Simulation summary

Compound; Space group; System; Functional; Remark; Result; measured
Li₂SnSTe₂; P3m1; -; r2SCAN+SOC; -; D(E) averaged from about 0.2 eV below to about 0.2 eV above E_F 0.420 states/eV per atom; -
InScCu2O2Te2; P4mm; at 10 GPa; PBEsol; -; D(E) averaged from about 0.2 eV below to about 0.2 eV above E_F 0.202 states/eV per atom; -
Sc₂ZrN₃; P3̄m1; -; rMS-RPBEl; -; D(E) averaged from about 0.2 eV below to about 0.2 eV above E_F 0.167 states/eV per atom; -
Hf₄PdAg; Cmmm; -; r²SCAN; -; D(E) averaged from about 0.2 eV below to about 0.2 eV above E_F 0.499 states/eV per atom; -
YAu; Cmcm; on the lattice of YPd; r²SCAN; -; "D(E) averaged from about 0.2 eV below to about 0.2 eV above E_F 0.636 states/eV per atom; ⟨v_F⟩ 4.193 10⁵ m/s"; -
Ni₂Te; Cmcm; -; HSE06; -; D(E) averaged from about 0.2 eV below to about 0.2 eV above E_F 0.549 states/eV per atom; -
LaRuC₂; Amm2; on the lattice of LaCoC2; LDA; -; "D(E) averaged from about 0.2 eV below to about 0.2 eV above E_F 0.432 states/eV per atom; ⟨v_F⟩ 3.976 10⁵ m/s"; -
TaNb₂MoP₄; P3m1; on the lattice of TaW2MoP4; SCAN; -; D(E) averaged from about 0.2 eV below to about 0.2 eV above E_F 0.296 states/eV per atom; -
TiAuZn₂; Fm3̄m; -; rSCAN; -; "D(E) averaged from about 0.2 eV below to about 0.2 eV above E_F 0.713 states/eV per atom; ⟨v_F⟩ 2.886 10⁵ m/s"; -
NbCoGa₂; P4/mmm; on the lattice of VCoGa2; PBEsol; -; "D(E) averaged from about 0.2 eV below to about 0.2 eV above E_F 0.499 states/eV per atom; ⟨v_F⟩ 4.075 10⁵ m/s; spin polarisation in the vicinity of the Fermi level 20.10 %; maximum local spin moment 0.226 Bohr magnetons"; -
Mg2La2Ag3AuAl2; C2; -; r²SCAN; -; D(E) averaged from about 0.2 eV below to about 0.2 eV above E_F 0.719 states/eV per atom; -
LaIr2Ga2; I4/mmm; -; vdW-DF; -; D(E) averaged from about 0.2 eV below to about 0.2 eV above E_F 0.504 states/eV per atom; -
ZrTiCu; P4/nmm; -; r2SCAN+SOC; -; D(E) averaged from about 0.2 eV below to about 0.2 eV above E_F 0.621 states/eV per atom; -
CuSiP₂; P4̄m2; -; HISS; -; "D(E) averaged from about 0.2 eV below to about 0.2 eV above E_F 0.264 states/eV per atom; ⟨v_F⟩ 6.101 10⁵ m/s"; -
MoGeSi; Cmmm; -; r²SCAN; -; "D(E) averaged from about 0.2 eV below to about 0.2 eV above E_F 0.090 states/eV per atom; Drude plasma energy ħω_p averaged over directions 2.172 eV; directionally averaged resistivity–mean free path product 63.19 10⁻¹⁶ Ω m²"; -
NaNiO2; P21/c; +3% shear strain between [100] and [010]; vdW-DF-C09; -; "D(E) averaged from about 0.2 eV below to about 0.2 eV above E_F 0.221 states/eV per atom; spin polarisation in the vicinity of the Fermi level 92.34 %; maximum local spin moment 0.711 Bohr magnetons"; unstrained NaNiO2 (monoclinic Jahn-Teller distorted layered structure, C2/m): ordered moment = 1 μB (powder, for Ni, neutron diffraction)
NbNi₂In; P4/mmm; -; LDA (VWN); -; "D(E) averaged from about 0.2 eV below to about 0.2 eV above E_F 0.796 states/eV per atom; ⟨v_F⟩ 2.925 10⁵ m/s"; -
SrCdSn; P6₃mc; -; LDA; -; D(E) averaged from about 0.2 eV below to about 0.2 eV above E_F 0.107 states/eV per atom; -
LaAgTe; P4/nmm; -; PBEsol; -; D(E) averaged from about 0.2 eV below to about 0.2 eV above E_F 0.266 states/eV per atom; -
ordered CdSnS₁.₅Te₀.₅; Amm2; -; r2SCAN+rVV10; doubtful: it relaxed to a cell whose proportions differ from the given one's by over 8%; D(E) averaged from about 0.2 eV below to about 0.2 eV above E_F 0.069 states/eV per atom; -
CdZn2Ga; P4/mmm; on the lattice of AuZn2Ga; r2SCAN+SOC; -; D(E) averaged from about 0.2 eV below to about 0.2 eV above E_F 0.220 states/eV per atom; -
Pb₅Si₃; P4̄3m; -; r²SCAN; -; D(E) averaged from about 0.2 eV below to about 0.2 eV above E_F 0.133 states/eV per atom; -
TiMoNi; Fmmm; -; revTPSS; -; D(E) averaged from about 0.2 eV below to about 0.2 eV above E_F 1.059 states/eV per atom; -
V5Ni; P2/m; +0.5% biaxial strain in the (001) plane; HISS; -; D(E) averaged from about 0.2 eV below to about 0.2 eV above E_F 0.752 states/eV per atom; -
Pd₄AuSn; C2/m; +1.5% uniaxial strain along [001]; r²SCAN; -; "D(E) averaged from about 0.2 eV below to about 0.2 eV above E_F 0.369 states/eV per atom; elastic strain energy 0.871 meV atom⁻¹; uniaxial stress (tension positive) 1.171 GPa"; -
TaRuCu4; F-43m; -; HSE06; -; D(E) averaged from about 0.2 eV below to about 0.2 eV above E_F 0.461 states/eV per atom; -
Y₂CuAl; P4/mmm; -; rSCAN; -; "D(E) averaged from about 0.2 eV below to about 0.2 eV above E_F 0.657 states/eV per atom; ⟨v_F⟩ 3.660 10⁵ m/s"; -
Au3InSb2; I4/mmm; +5.4% shear strain between [100] and [001]; r2SCAN+D4; -; D(E) averaged from about 0.2 eV below to about 0.2 eV above E_F 0.395 states/eV per atom; -
MgInZn2; Cmmm; -; HSE06; -; "D(E) averaged from about 0.2 eV below to about 0.2 eV above E_F 0.289 states/eV per atom; ⟨v_F⟩ 13.30 10⁵ m/s"; -
TaWNb₄; Cmmm; -; HSE06; -; D(E) averaged from about 0.2 eV below to about 0.2 eV above E_F 0.972 states/eV per atom; -
W4Ni3; P6/mmm; on the lattice of Ta4Ni3; vdW-DF3-opt1; -; D(E) averaged from about 0.2 eV below to about 0.2 eV above E_F 1.268 states/eV per atom; -
hexagonal Fe₃Sn; -; -; AM05; -; "D(E) averaged from about 0.2 eV below to about 0.2 eV above E_F 0.670 states/eV per atom; spin polarisation in the vicinity of the Fermi level -13.52 %; maximum local spin moment 2.205 Bohr magnetons"; ordered moment = 2.27 μB (single crystal, for Fe, 2 K, SQUID saturation magnetisation per Fe)